Simulation summary

crystal & space group & system & experimental value & method & remark & result \\
\hline
tungsten disulfide (WS$_{2}$) & - & sheet & - & r²SCAN & - & CBM depth below vacuum 3.98 eV \\
Pt1 Se1 Te1 & No. 156 & (11-20) surface, 3.9 Å film & - & PBEsol & - & CBM depth below vacuum 4.13 eV \\
Ge1 Hf1 N8 Si4 & No. 6 & - & - & GFN1-xTB (tight binding) & doubtful: the cell and its end members may not have kept one structure & mixing energy relative to GeSi$_{2}$N$_{4}$ and HfSi$_{2}$N$_{4}$ in the P21/m structure -90.04 meV atom⁻¹ \\
tolbachite (copper(II) chloride) & No. 12 & sheet, 4 layers & - & r²SCAN+D3(BJ) & - & valence band maximum below the vacuum level 7.09 eV \\
Cu3Au-type Ni$_{3}$Pt & - & - & - & r²SCAN+rVV10 & - & V/N 11.8 Å³ per atom \\
Ir1 Mo1 & No. 187 & - & - & PBE & - & density of states N(E) averaged over approximately E$_{F}$ ± 0.4 eV 0.744 states/eV per atom \\
AlSb & F-43m & (110) surface, 4.4 Å film & ionisation energy = 5.22 eV (single crystal, (110) face, 2e+17 carriers per cm³, 300 K, p-type, photoemission threshold) & HSE06@PBE & - & valence band maximum below the vacuum level 5.46 eV \\
Hf1 Se4 Sn1 & - & sheet & - & PBEsol & - & unit-cell edge length a 3.729 Å; cell parameter along the b axis 6.614 Å; nearest-neighbor distance averaged over all atoms 2.674 Å; thickness d from the bottommost to the topmost atom 3.171 Å; Hf–neighbour distance averaged over the 6 closest atoms 2.673 Å \\
TaNiSi2 & Pmn21 & (100) surface, 8.2 Å film & - & rev-vdW-DF2 & doubtful: it includes the strain energy of another functional's geometry & surface energy 1.41 J/m^2 \\
ordered Sn$_{0.5}$Si$_{0.5}$O$_{2}$ & No. 113 & neutral vacancy on the oxygen sublattice (V$_\text{O}$) (3-fold site), 24-atom cell & - & PBEsol & - & calculated largest energy gap near the Fermi level 1.802 eV; calculated occupied-unoccupied gap 1.802 eV \\
Ni3 O8 Si1 Ti1 Zn1 & No. 160 & - & - & PBEsol & - & electron effective mass m* 2.03 m_e \\
C3 Nb1 Ta2 & No. 164 & (10-10) surface, 5.4 Å film & - & LDA & - & density of states N(E) averaged over approximately E$_{F}$ ± 0.2 eV 0.381 states/eV per atom \\
ordered YGa$_{0.5}$In$_{0.5}$N$_{2}$ & No. 166 & (11-20) surface, 5.0 Å film & - & r²SCAN & - & surface energy 2.03 J/m^2 \\
Cr2 Cu1 Se4 & No. 141 & - & Cr2 Cu1 Se4 (Fd-3m): ordered moment = 2.81 μB (for Cr, neutron diffraction) & PBE & - & density of states N(E) averaged over approximately E$_{F}$ ± 0.4 eV 0.332 states/eV per atom; spin polarization near E$_{F}$ 63.30 %; highest spin moment of any atom 2.774 Bohr magnetons \\
HfTi2Se6 & - & neutral Hf vacancy in a sheet, 36-atom cell & - & PBEsol & - & vacuum work function 5.91 eV \\
Ge2 N4 Si1 & No. 11 & (010) surface, 4.5 Å film & - & PBEsol & - & valence band maximum below the vacuum level 6.05 eV \\